{"compound": "alpha-GeSe", "method": "r2SCAN+rVV10", "lattice constant a [Å]": 10.97, "lattice parameter b [Å]": 3.800, "lattice parameter c [Å]": 4.540, "density [g/cm³]": 5.322, "mean NN distance [Å]": 2.558, "shortest center-to-vertex distance in the Se coordination polyhedron [Å]": 2.558, "experiment": "a = 4.44, b = 3.86, c = 10.81 Å (orthorhombic layered, on the paper's own axes), density = 5.6 g/cm³ (orthorhombic, 298 K)"}
{"compound": "PtNO2F6", "space_group": "Cmmm", "system": "at 1.5 GPa", "method": "r2SCAN+D3(BJ)", "remark": "doubtful: two programs disagree under rVV10", "lattice constant a [Å]": 6.429, "volumetric change [%]": -5.514}